{"compound": "Ba2WO5", "space_group": "Pnma", "system": "Cs substituting for Ba (site 1 of 2), 1 in 8", "method": "DD-r2SCANH", "theoretical width of the largest electronic gap close to E_F [eV]": 3.456, "theoretical energy gap between occupied and unoccupied states [eV]": 0.984, "net μ_spin per cell [Bohr magnetons]": 1, "largest single-site spin moment (m_max) [Bohr magnetons]": 0.357, "lab value": "undoped Ba2WO5 (Pnma): band gap 3.9 eV (powder, UV-vis diffuse reflectance)"}
{"compound": "cubic K2Pt", "space_group": "No. 225", "system": "K-site Cs (Cs_K), 1 in every 16 substituted", "method": "DFT-HSE06", "theoretical width of the largest electronic gap close to E_F [eV]": 2.137, "theoretical energy gap between occupied and unoccupied states [eV]": 2.137}
{"compound": "scheelite-type scandium vanadate", "system": "Sc-site Ni (Ni_Sc), 1 in every 10 substituted", "method": "DFT-HSE06", "remark": "doubtful: the run may have ended in a false, metastable or unconverged electronic or spin state", "theoretical width of the largest electronic gap close to E_F [eV]": 2.650, "theoretical energy gap between occupied and unoccupied states [eV]": 0.608, "net μ_spin per cell [Bohr magnetons]": 1, "largest single-site spin moment (m_max) [Bohr magnetons]": 1.420, "lab value": "undoped ScVO4 (I41/amd): optical gap 3.49 eV (77 K, lowest band of the luminescence excitation spectrum)"}
{"compound": "tetragonal Ba4P2S", "space_group": "No. 141", "system": "neutral F at an interstitial site (F_i), supercell size: 28 atoms", "method": "DD-r2SCANH", "remark": "doubtful: the k-mesh, or the interpolation on it, may be too coarse", "theoretical width of the largest electronic gap close to E_F [eV]": 1.491}
{"compound": "UCd2O5", "space_group": "C2/c", "system": "neutral O vacancy (site 3 of 3), 32-atom cell", "method": "DFT-HSE06", "theoretical width of the largest electronic gap close to E_F [eV]": 2.350, "theoretical energy gap between occupied and unoccupied states [eV]": 2.350}
{"compound": "trigonal Pb2CdSeTe2", "space_group": "No. 156", "system": "Te-site S (S_Te) (next to 6 Pb), 1 in every 8 substituted", "method": "DFT-r2SCAN", "theoretical width of the largest electronic gap close to E_F [eV]": 0.565, "theoretical energy gap between occupied and unoccupied states [eV]": 0.565}
{"compound": "monoclinic Cd3HgS3Se", "space_group": "No. 8", "system": "Hg-site Ga (Ga_Hg), 1 in every 4 substituted", "method": "DFT (LDA)", "theoretical width of the largest electronic gap close to E_F [eV]": 0.294, "theoretical energy gap between occupied and unoccupied states [eV]": 0.000}
{"compound": "triclinic BaAu2SiS3Se", "space_group": "No. 1", "system": "Au-site Mg (Mg_Au) (next to 2 S), 25% Mg-doped", "method": "rev-vdW-DF2", "theoretical width of the largest electronic gap close to E_F [eV]": 0.773, "theoretical energy gap between occupied and unoccupied states [eV]": 0.000}
{"compound": "hexagonal diamond silicon", "space_group": "No. 194", "method": "M06-SX", "theoretical width of the largest electronic gap close to E_F [eV]": 0.764, "theoretical energy gap between occupied and unoccupied states [eV]": 0.764, "lab value": "band gap 1.2 eV (4-layer polytype, optical transmission)"}
{"compound": "rhombohedral Ba4HfO6", "space_group": "No. 167", "method": "DFT-HSE06", "theoretical width of the largest electronic gap close to E_F [eV]": 4.513, "theoretical energy gap between occupied and unoccupied states [eV]": 4.513}
{"compound": "rhombohedral KBiSe2", "space_group": "No. 160", "method": "vdW-DF-cx", "theoretical width of the largest electronic gap close to E_F [eV]": 0.995, "theoretical energy gap between occupied and unoccupied states [eV]": 0.995, "lab value": "KBiSe2 (R-3m): band gap 1.09 eV (powder, diffuse reflectance)"}
{"compound": "InAlP2", "space_group": "Cm", "method": "DFT-HSE06", "theoretical width of the largest electronic gap close to E_F [eV]": 2.209, "theoretical energy gap between occupied and unoccupied states [eV]": 2.209, "lab value": "In0.5Al0.5P (zincblende random alloy, F-43m): smallest direct gap 2.6 eV (film, low-temperature optical absorption)"}
{"compound": "cubic perovskite potassium nickel trifluoride", "system": "neutral K vacancy defect (Vac_K), supercell size: 40 atoms", "method": "TPSS", "theoretical width of the largest electronic gap close to E_F [eV]": 1.949, "theoretical energy gap between occupied and unoccupied states [eV]": 0.000, "lab value": "undoped KNiF3 (cubic perovskite, Pm-3m): band gap 6.2 eV (approximate value)"}
{"compound": "monoclinic Ag2B2SSe3", "space_group": "No. 5", "system": "Se-site Sb (Sb_Se) (site 1 of 2), 1 in every 12 substituted", "method": "RS-DDH", "theoretical width of the largest electronic gap close to E_F [eV]": 0.983, "theoretical energy gap between occupied and unoccupied states [eV]": 0.681, "net μ_spin per cell [Bohr magnetons]": 1, "largest single-site spin moment (m_max) [Bohr magnetons]": 0.408}
{"compound": "Sr2CaI6", "system": "neutral I vacancy (next to 3 Sr) in a sheet, 45-atom cell", "method": "HISS", "theoretical width of the largest electronic gap close to E_F [eV]": 3.576, "theoretical energy gap between occupied and unoccupied states [eV]": 1.562, "net μ_spin per cell [Bohr magnetons]": 1, "largest single-site spin moment (m_max) [Bohr magnetons]": 0.066}
{"compound": "In7RuSb8", "space_group": "P-4m2", "system": "far pair", "method": "HISS", "remark": "doubtful", "theoretical width of the largest electronic gap close to E_F [eV]": 0.720, "theoretical energy gap between occupied and unoccupied states [eV]": 0.720}
{"compound": "chalcopyrite zinc silicon arsenide", "method": "TASK", "theoretical width of the largest electronic gap close to E_F [eV]": 1.957, "theoretical energy gap between occupied and unoccupied states [eV]": 1.957, "lab value": "band gap 1.74 eV (chalcopyrite, 300 K)"}
{"compound": "YAgW2O8", "space_group": "C2/m", "system": "neutral O vacancy (site 3 of 5), 24-atom cell", "method": "RS-DDH", "remark": "doubtful", "theoretical width of the largest electronic gap close to E_F [eV]": 2.732}
{"compound": "ScAgTe2", "space_group": "P-421m", "system": "neutral Te vacancy, 32-atom cell", "method": "DFT-HSE06", "theoretical width of the largest electronic gap close to E_F [eV]": 1.062, "theoretical energy gap between occupied and unoccupied states [eV]": 1.062}
{"compound": "trigonal Ca3Al3Si2TaO14", "space_group": "No. 150", "method": "AM05", "theoretical width of the largest electronic gap close to E_F [eV]": 4.692, "theoretical energy gap between occupied and unoccupied states [eV]": 4.692}
{"compound": "hexagonal silver iodide (AgI)", "space_group": "No. 186", "system": "neutral I vacancy defect (Vac_I) (site 2 of 2), supercell size: 32 atoms", "method": "HSE06+D3(BJ)", "remark": "doubtful", "theoretical width of the largest electronic gap close to E_F [eV]": 0.853, "net μ_spin per cell [Bohr magnetons]": 0.500, "largest single-site spin moment (m_max) [Bohr magnetons]": 0.061, "lab value": "undoped AgI (phase not stated): band gap 2.8 eV (298 K)"}
{"compound": "wurtzite-stannite copper cadmium germanium sulfide", "space_group": "No. 31", "system": "Cd-site Bi (Bi_Cd), 1 in every 4 substituted", "method": "DFT-HSE06", "remark": "doubtful", "theoretical width of the largest electronic gap close to E_F [eV]": 0.896, "lab value": "undoped Cu2CdGeS4 (orthorhombic, Pmn21): band gap 2.05 eV"}
{"compound": "orthorhombic ordered Ga0.75Al0.25P", "space_group": "No. 20", "method": "DFT-r2SCAN", "theoretical width of the largest electronic gap close to E_F [eV]": 1.880, "theoretical energy gap between occupied and unoccupied states [eV]": 1.880}
{"compound": "Al5PSb4", "space_group": "I-4", "system": "neutral Al vacancy (next to 4 Sb), 40-atom cell", "method": "HISS", "theoretical width of the largest electronic gap close to E_F [eV]": 1.035, "largest single-site spin moment (m_max) [Bohr magnetons]": 0.273}
{"compound": "rhombohedral Cd2AlBiO6", "space_group": "No. 146", "system": "Cd-site Zn (Zn_Cd) (site 2 of 2), 1 in every 8 substituted", "method": "DD-r2SCANH", "remark": "doubtful", "theoretical width of the largest electronic gap close to E_F [eV]": 2.853}
{"compound": "trigonal SrCuO6I", "space_group": "No. 149", "system": "neutral interstitial I (I_i), supercell size: 27 atoms", "method": "DFT-r2SCAN", "remark": "doubtful: two programs disagree under PBEsol", "theoretical width of the largest electronic gap close to E_F [eV]": 1.250, "theoretical energy gap between occupied and unoccupied states [eV]": 1.250}
{"compound": "tetragonal Ga7N2P5", "space_group": "No. 119", "method": "RS-DDH", "theoretical width of the largest electronic gap close to E_F [eV]": 1.087, "theoretical energy gap between occupied and unoccupied states [eV]": 1.087}
{"compound": "monoclinic Mg2Cd2HgTe5", "space_group": "No. 8", "method": "DFT-HSE06", "theoretical width of the largest electronic gap close to E_F [eV]": 1.804, "theoretical energy gap between occupied and unoccupied states [eV]": 1.804}
{"compound": "trigonal Zr2TiS6", "space_group": "No. 164", "system": "S-site P (P_S) (site 2 of 3), 1 in every 24 substituted", "method": "HSE06+D3(BJ)", "theoretical width of the largest electronic gap close to E_F [eV]": 0.872, "theoretical energy gap between occupied and unoccupied states [eV]": 0.000}
{"compound": "wurtzite zinc oxide", "system": "Zn-site Sn (Sn_Zn), 1 in every 18 substituted", "method": "DD-r2SCANH", "theoretical width of the largest electronic gap close to E_F [eV]": 2.244, "theoretical energy gap between occupied and unoccupied states [eV]": 2.244, "lab value": "undoped ZnO (P63mc): band gap 3.34 eV"}
{"compound": "tetragonal Mg4Zn11CdSe16", "space_group": "No. 119", "method": "r2SCAN0", "theoretical width of the largest electronic gap close to E_F [eV]": 3.534, "theoretical energy gap between occupied and unoccupied states [eV]": 3.534}
{"compound": "tetragonal LiAgAl2Se4", "space_group": "No. 121", "system": "neutral Al vacancy defect (Vac_Al), supercell size: 40 atoms", "method": "DFT-HSE06", "theoretical width of the largest electronic gap close to E_F [eV]": 2.002, "theoretical energy gap between occupied and unoccupied states [eV]": 0.076, "net μ_spin per cell [Bohr magnetons]": 3, "largest single-site spin moment (m_max) [Bohr magnetons]": 0.274}